Simulation summary

| Crystal | Space group | lab value | Functional | Remark | Result |
|---|---|---|---|---|---|
| thulium cobalt silicide TmCoSi | P4/nmm | - | r²SCAN | 4f moments left out | maximum local magnetic moment 0.56 Bohr magnetons; magnetization 0.00 T; absolute value of the spin polarization at E$_F$ 0.00 %; energy of the lowest non-ferromagnetic order relative to the ferromagnetic state -5 meV per magnetic atom |
| intermetallic YCo$_3$ | Cmcm | YCo3 (R-3m): ordered moment 0.4 μB (single crystal, for Co, polarised neutron diffraction); YCo3 (phase not stated): saturation moment per atom 0.38 μB (4.2 K, crystalline compound) | r²SCAN | - | maximum local magnetic moment 1.87 Bohr magnetons; magnetization 0.83 T; absolute value of the spin polarization at E$_F$ 36 % |
| lutetium nickel boride Lu$_2$Ni$_{21}$B$_6$ | Fm-3m | - | r²SCAN | - | maximum local magnetic moment 0.43 Bohr magnetons; magnetization 0.04 T; absolute value of the spin polarization at E$_F$ 13 %; energy of the lowest non-ferromagnetic order relative to the ferromagnetic state 6 meV per magnetic atom |
| cubic Laves phase GdNi$_2$ | - | saturation magnetisation 1.696 T (MgCu2 type, 0 K) | r²SCAN | - | maximum local magnetic moment 7.13 Bohr magnetons; magnetization 1.80 T; absolute value of the spin polarization at E$_F$ 19 %; energy of the lowest non-ferromagnetic order relative to the ferromagnetic state 8 meV per magnetic atom |
| Zr6Co23 | Fm-3m | - | r2SCAN+rVV10 | - | maximum local magnetic moment 2.14 Bohr magnetons; magnetization 1.03 T; absolute value of the spin polarization at E$_F$ 23 %; energy of the lowest non-ferromagnetic order relative to the ferromagnetic state 54 meV per magnetic atom |
| titanium tin oxide Ti$_3$SnO | Pm-3m | - | r²SCAN | - | maximum local magnetic moment 0.64 Bohr magnetons; magnetization 0.52 T; absolute value of the spin polarization at E$_F$ 9 %; energy of the lowest non-ferromagnetic order relative to the ferromagnetic state 10 meV per magnetic atom |
| intermetallic FeCu$_3$Al$_4$ | P4/mmm | - | r²SCAN | - | maximum local magnetic moment 0.94 Bohr magnetons; magnetization 0.00 T; absolute value of the spin polarization at E$_F$ 0.00 %; energy of the lowest non-ferromagnetic order relative to the ferromagnetic state -17 meV per magnetic atom |
| cobalt nickel phosphide Co$_3$Ni$_9$P$_4$ | P1 | - | r²SCAN | - | maximum local magnetic moment 1.74 Bohr magnetons; magnetization 0.00 T; absolute value of the spin polarization at E$_F$ 0.00 %; energy of the lowest non-ferromagnetic order relative to the ferromagnetic state -6 meV per magnetic atom |
| La$_3$O$_3$Se | C2/m | - | r2SCAN+rVV10 | the magnetic order is undecided | maximum local magnetic moment 0.08 Bohr magnetons; magnetization 0.07 T; absolute value of the spin polarization at E$_F$ 36 % |
| TbFeO3 | Pnma | ordered moment 8.6 μB (for Tb, 1.5 K, total of two non-collinear modes, neutron diffraction), saturation magnetisation 0.0137 T (orthoferrite, weak net moment of canted antiferromagnet) | HSE06 | 4f moments left out | maximum local magnetic moment 3.98 Bohr magnetons; magnetization 0.00 T; energy of the lowest non-ferromagnetic order relative to the ferromagnetic state -192 meV per magnetic atom |
| calcium nickel nitride Ca$_2$NiN$_2$ | I4/mmm | - | r²SCAN | - | maximum local magnetic moment 1.09 Bohr magnetons; magnetization 0.00 T; energy of the lowest non-ferromagnetic order relative to the ferromagnetic state -61 meV per magnetic atom |
| intermetallic V$_2$Pt$_3$ | Immm | - | r²SCAN | - | maximum local magnetic moment 1.31 Bohr magnetons; magnetization 0.00 T; absolute value of the spin polarization at E$_F$ 0.00 %; energy of the lowest non-ferromagnetic order relative to the ferromagnetic state -86 meV per magnetic atom |
| cobalt aluminum silicide Co$_3$Al$_2$Si | P4/mmm | - | r²SCAN | - | maximum local magnetic moment 0.69 Bohr magnetons; magnetization 0.25 T; absolute value of the spin polarization at E$_F$ 62 %; energy of the lowest non-ferromagnetic order relative to the ferromagnetic state 13 meV per magnetic atom |
| intermetallic CaMg$_2$Ni$_9$ | R-3m | - | r²SCAN | - | maximum local magnetic moment 0.55 Bohr magnetons; magnetization 0.29 T; absolute value of the spin polarization at E$_F$ 49 %; energy of the lowest non-ferromagnetic order relative to the ferromagnetic state 18 meV per magnetic atom |
| intermetallic Co$_{13}$Pt$_3$ | P-6m2 | - | r²SCAN | - | maximum local magnetic moment 2.06 Bohr magnetons; magnetization 1.59 T; absolute value of the spin polarization at E$_F$ 68 %; energy of the lowest non-ferromagnetic order relative to the ferromagnetic state 124 meV per magnetic atom |
| titanium oxide Ti$_8$O$_9$ | C2/m | - | r²SCAN | - | maximum local magnetic moment 0.70 Bohr magnetons; magnetization 0.00 T; absolute value of the spin polarization at E$_F$ 0.00 % |